DFT results

Crystal  Space group  Case  Method  Remark  Volume [Å³/atom]  measured
Ta<sub>3</sub>Nb<sub>2</sub>C<sub>5</sub>  No. 12  biaxial ε<sub>∥</sub> = -1.2%, (001) plane  PET-OMat-S (machine-learned potential)  -  11  -
Zr2GeSiO8  I-4  -2.4% uniaxial strain along [110]  DFT-PBE  -  10  -
SnHgS<sub>2</sub>  No. 187  -  DFT (LDA)  -  28  -
ScInN<sub>2</sub>  No. 123  -  DFT-PBE  -  12  -
Ge<sub>2</sub>ZrTiO<sub>6</sub>  No. 107  under 10 GPa pressure  MACE-MPA-0 (machine-learned potential)  -  13  -
GeSi5  C2/m  +2.4% biaxial strain in the (100) plane  GFN1-xTB (tight binding)  -  23  -
Ag<sub>2</sub>In<sub>3</sub>  No. 12  under 0.5 GPa pressure  PET-OMat-S (machine-learned potential)  doubtful: it relaxed to a cell whose proportions differ from the given one's by over 8%  23  -
HgZn<sub>3</sub>S<sub>3</sub>Se  No. 156  [1-100] axis strained uniaxially by +1%  Stillinger-Weber (force field)  -  22  -
InGaAsSb  No. 156  -  PET-OMat-S (machine-learned potential)  -  30  -
Co2Ni2SiGe  Pm  +0.75% uniaxial strain along [001]  DFT-PBE  -  11  -
MgZnO<sub>2</sub>  No. 166  -  rigid-ion Morse (force field)  -  9  -
Cs<sub>2</sub>AgSbI<sub>6</sub>  No. 123  [110] axis strained uniaxially by -1.5%  MACE-MPA-0 (machine-learned potential)  -  46  -
HgY  No. 221  -  MACE-MPA-0 (machine-learned potential)  -  26  volume 24.92 Å³/atom (diffraction)
BC8 C  -  -  DFT-PBEsol  -  6  C (Fd-3m): volume 5.67 Å³/atom (323 K, diffraction)
Nb4TiN5  I4/mmm  +1% biaxial strain in the (100) plane  DFT-r2SCAN  -  11  -
GaAlAs<sub>2</sub>  No. 8  -  PET-MAD-S 1.6 (machine-learned potential)  -  23  -